monoclinic Na5Mn2AlF12 in P2_1/c was studied in r²SCAN+U, where its bulk elastic modulus equals 60 GPa. monoclinic ordered CdGeAs0.5P1.5 in C2 was studied in r2SCAN, where its theoretical density equals 4.83 g cm⁻³, its ΔE vs. competing phases equals 2 meV atom⁻¹ and its atomisation energy per atom equals 3.03 eV per atom. orthorhombic Sc3Os2IrGe2B in Amm2 was studied in r2SCAN, where its net magnetization equals 0.00 Bohr magnetons per atom. 2H-tungsten(IV) selenide was studied in optB86b-vdW, where its volume equals 21.0 Å3/atom. Experiment gives it a volume of 20.15 Å³/atom (diffraction). Within r2SCAN, trigonal BeHfN2 in P3m1 is found to have a volume of 10.4 Å3/atom. orthorhombic CsSr2I5 in Cmcm was studied in HSEsol, where its formation energy from the elements equals -1.85 eV per atom. monoclinic BiGaO3 in Pc was studied in DD-r²SCANH with spin-orbit coupling, where its computed band gap equals 3.90 eV. triclinic Tl2PtAs4Se8 in P-1 was studied in r²SCAN+rVV10, where its bulk elastic modulus equals 24 GPa.